Al3GaS4Se2 in Cm
functional: DFT (PBEsol)
mean atomic volume: 24.1 Å³ per atom

W$_{2}$Pd in P4/nmm, #129
functional: DFT (PBEsol)
mean atomic volume: 15.3 Å³ per atom

SrCa$_{5}$Se$_{6}$ in P$\bar{6}$2m, #189
functional: r2SCAN meta-GGA
mean atomic volume: 27.4 Å³ per atom

ordered Ti$_{3}$Te$_{0.5}$Se$_{0.5}$ in Pm$\bar{3}$, #200
functional: PET-OMat-S (machine-learned potential)
mean atomic volume: 16.8 Å³ per atom

PtCu$_{3}$ in Pm$\bar{3}$m, #221
functional: DFT (PBEsol)
mean atomic volume: 12.3 Å³ per atom

MgInBi in F$\bar{4}$3m, #216
functional: r2SCAN meta-GGA
mean atomic volume: 29.3 Å³ per atom

CoSn$_{4}$ in Ccce, #68
functional: DFT (PBEsol)
mean atomic volume: 21.6 Å³ per atom

Nb$_{2}$WRuO$_{8}$ in Cmmm, #65
functional: PET-OMat-S (machine-learned potential)
mean atomic volume: 11.9 Å³ per atom

Mg$_{3}$ZnLa$_{4}$Sn$_{4}$ in C2/m, #12
functional: r²SCAN+SOC
mean atomic volume: 28.4 Å³ per atom

Mo$_{2}$MnCr$_{2}$Fe in C2/m, #12
functional: PET-OMat-S (machine-learned potential)
mean atomic volume: 12.6 Å³ per atom

carbon dioxide (CO$_{2}$) in C2, #5
functional: DFT (PBEsol)
mean atomic volume: 9.2 Å³ per atom
expt.: CO2 (Pa-3): volume 14.82 Å³/atom (150 K, diffraction)

AlIn$_{3}$Ga$_{6}$P$_{10}$ in P1, #1
functional: r2SCAN meta-GGA
mean atomic volume: 21.8 Å³ per atom

Pb$_{2}$Si in Fm$\bar{3}$m, #225
functional: DFT (PBEsol)
mean atomic volume: 28.6 Å³ per atom

Pt$_{2}$Cu in I4/mmm, #139
functional: LDA+SOC
mean atomic volume: 13.5 Å³ per atom

Pd$_{6}$Cu$_{5}$Ge in Cmmm, #65
functional: r2SCAN meta-GGA
mean atomic volume: 13.4 Å³ per atom

alpha-WB in I41/amd
functional: PET-MAD-S 1.6 (machine-learned potential)
mean atomic volume: 10.3 Å³ per atom
expt.: volume 10.27 Å³/atom (diffraction)